Formula	Space group	Case	Functional	Remark	Result	lab value
Ge2Si	P-3m1	-	DFT-PBE	-	a-axis length 3.996 Å; cell length c 9.787 Å; volumetric mass density 4.255 g/cm³; mean NN distance 2.427 Å	-
CdHgSTe	P2	-	PET-OMat-S (machine-learned potential)	-	B0 28 GPa	-
LaAsTe	Pnma	(001) plane strained biaxially by +3.6%	DFT-r2SCAN	-	energy relative to the unstrained structure 26.51 meV atom⁻¹; average in-plane stress (tensile positive) 3.868 GPa	-
CrZrGe2	Immm	-	DFT-PBE	-	a-axis length 5.261 Å; lattice constant b 8.197 Å; cell length c 17.88 Å	-
pretulite (scandium orthophosphate)	-	+0.75% [110] uniaxial strain	DFT-PBEsol	-	static εr 11.4	-
ordered Zr0.5Ti0.5N	Cmmm	(010) plane strained biaxially by -0.5%	DFT-r2SCAN	-	average volume per atom 10.8 Å³ per atom	-
hcp gold	-	-	optB88-vdW	-	B0 167 GPa	Au (fcc, Fm-3m): bulk modulus = 166 GPa
Pb2SbCl	P4/mmm	-	DFT-PBE	-	electronic density of states near the Fermi level (within about 0.2 eV) 0.269 states/eV per atom	-
half-Heusler FeTaSb	-	+1.5% [110] uniaxial strain	DFT (LDA)	-	calculated band gap 0.78 eV	unstrained FeTaSb (F-43m): band gap = 0.53 eV (room-temperature FTIR reflectance)
CoFe4	Fmmm	+2% [010] uniaxial strain	MACE-MPA-0 (machine-learned potential)	-	energy relative to the unstrained structure 4.141 meV atom⁻¹; uniaxial stress (tension positive) 5.660 GPa	-
GaY3N4	R-3m	-	MACE-MPA-0 (machine-learned potential)	-	lowest optical phonon frequency at Γ (imaginary shown as negative) 63.38 1/cm	-
NbSiC2	P63mc	-	TPSS	doubtful: it includes the strain energy of another functional's geometry	formation energy from the elements 0.07 eV per atom	-
Zn4SiS6	Cc	-	DFT-PBEsol	-	formation energy from the elements -0.72 eV per atom	-
gamma-indium monoselenide	R3m	+1% [0001] uniaxial strain	optB88-vdW	-	energy relative to the unstrained structure 0.266 meV atom⁻¹; uniaxial stress (tension positive) 0.269 GPa	-
KSe3Cl	R3m	-	DFT-PBEsol	without LO-TO splitting	top zone-centre optical mode 294 1/cm	-
CdPtLi2	F-43m	-	DFT-PBE	-	formation energy from the elements -0.46 eV per atom	-